Co2Al2SiGe (P4/nmm), 2 + 2 superlattice by WC (remark: doubtful: it includes the strain energy of another functional's geometry) -> ΔEf -0.4 eV atom⁻¹
NbPd (P4/nmm) by PET-MAD-S 1.6 (machine-learned potential) -> ΔEf -0.3 eV atom⁻¹
MnFe2Si (P4/mmm) by DFT (PBEsol) -> ΔEf -0.3 eV atom⁻¹
Cd2TeSSe4 (C2/m), 1 + 1 superlattice by DFT-LDA -> ΔEf -0.2 eV atom⁻¹
Mn6CoNi (P-6m2), 2 + 2 superlattice by PBEsol+DMFT -> largest paramagnetic-state d-shell local moment at long times 0.699 μ_B, largest instantaneous d-shell moment m_inst 2.163 μ_B, mass enhancement m*/m 1.624
PrFeGe2 (Cmcm) by PBEsol+DMFT -> largest paramagnetic-state d-shell local moment at long times 0.434 μ_B, largest instantaneous d-shell moment m_inst 1.782 μ_B, mass enhancement m*/m 1.399
Zr3Ru2Ir (P4/mmm) by SevenNet-0 (machine-learned potential) -> incompressibility 185 GPa
3R-TaS2 by r2SCAN+D3(BJ) -> atomic volume 19 Å^3/atom [measured: TaS2 (Fmm2): volume 35.06 Å³/atom (diffraction)]
Sc2VPO8 (P2/c), 2 + 2 superlattice by HSE06 hybrid DFT -> density ρ 3.740 g/cm³, ⟨dNN⟩ 1.699 angstrom, cell parameter a 5.558 angstrom, length of lattice vector b 9.453 angstrom, length of lattice vector c 5.621 angstrom, ∠(a, c) of the conventional cell 115.6 degrees
Ni2AlB2 (Cmmm) by PET-OMat-S (machine-learned potential) -> ΔEf -0.2 eV atom⁻¹
HfFeZn2Ag2 (P-4m2), 2 + 2 superlattice by HSE06 hybrid DFT -> ΔEf 0.1 eV atom⁻¹
AlGaTe2 (P4/mmm), 1 + 1 superlattice by r2SCAN+D3(BJ) -> electronic DOS in a window of about ±0.4 eV centered on the Fermi energy 0.371 states/eV per atom